Calculated properties

crystal  space group  system  method  remark  result  measured
Pb2SbBr  P3m1, #156  on the lattice of Pb2SbI  PBEsol  -  single-crystal elastic constant C11 30.82 GPa; single-crystal elastic constant C12 9.50 GPa; single-crystal elastic constant C13 4.50 GPa; single-crystal elastic constant C33 2.11 GPa; single-crystal elastic constant C44 0.21 GPa  -
GaAlSc2Mg2O8  Pm, #6  +1.6% uniaxial strain along [100]  LDA  doubtful  harmonic average of the effective mass of holes over crystal directions 2.027 m_0  -
AlTaO4  Cmmm  -  PBEsol  -  volumetric mass density 7.269 g/cm³; nearest-neighbor distance averaged over all atoms 1.942 Å; a 6.390 Å; lattice parameter b 6.517 Å; c-axis lattice parameter 2.983 Å; mean bond length between the Al site and its 6 nearest neighbours 1.935 Å  AlTaO4 (alumotantite, Pbcn): density 7.47 g/cm³
WTiSi4  Amm2, #38  -2.4% biaxial strain in the (001) plane  PBE  -  mean atomic volume 13.8 Å³/atom  -
Ga8PAs6Sb  Pmm2  -1% biaxial strain in the (001) plane  PET-OMAD-S (machine-learned potential)  -  E_strain 1.411 meV/atom; average in-plane normal stress (+ tensile, − compressive) -1.002 GPa  -
TaK2Cl6  Fm-3m, #225  -  r²SCAN  -  mean atomic volume 26.7 Å³/atom  volume 27.72 Å³/atom (293 K, diffraction)
MoTiSSe3  P3m1, #156  -  rev-vdW-DF2  -  volumetric mass density 5.591 g/cm³; nearest-neighbor distance averaged over all atoms 2.510 Å; a 3.343 Å; c-axis lattice parameter 12.66 Å; mean bond length between the Ti site and its 6 nearest neighbours 2.541 Å  -
ordered NbSe1.5Te0.5  P3m1, #156  +2% biaxial strain in the (0001) plane  PBE+D3(BJ)  -  a 3.541 Å; c-axis lattice parameter 12.33 Å; volumetric mass density 6.822 g/cm³; nearest-neighbor distance averaged over all atoms 2.639 Å; smallest first-neighbour distance of niobium 2.595 Å; longest center-to-vertex distance in the Nb coordination polyhedron 2.798 Å  -
cubic BiK3  -  +2% uniaxial strain along [110]  r²SCAN  without LO-TO splitting  highest-frequency Γ mode without LO–TO splitting 114 cm^-1  -
TiTaHf2O8  P-4m2, #115  -  MACE-MPA-0 (machine-learned potential)  -  mean atomic volume 10.9 Å³/atom  -
rock-salt CsCl  Fm-3m  at 3 GPa  PBEsol  without LO-TO splitting  highest-frequency Γ mode without LO–TO splitting 137 cm^-1  CsCl (Pm-3m): highest zone-centre phonon 101 cm⁻¹ (film, far-infrared transmission)
ordered Sn0.1Si0.4Ge0.5  I-4m2, #119  -  PBEsol  -  heat of formation 0.05 eV per atom  -
NbTiO4  I-4m2, #119  -  PBEsol  -  total magnetic moment per atom 0.09 μB/atom  -
InAl5N6  P2/m, #10  -  PBE  -  mean atomic volume 9.2 Å³/atom  -
Ni6Co4LaGd  Pmmm, #47  -  PBE+U  -  total magnetic moment per atom 0.05 μB/atom  -
MgGeZnO3  P3m1  on the lattice of MgCdZnO3  PBEsol  -  nearest-neighbor distance averaged over all atoms 1.995 Å; mean bond length between the Ge site and its 4 nearest neighbours 2.267 Å  -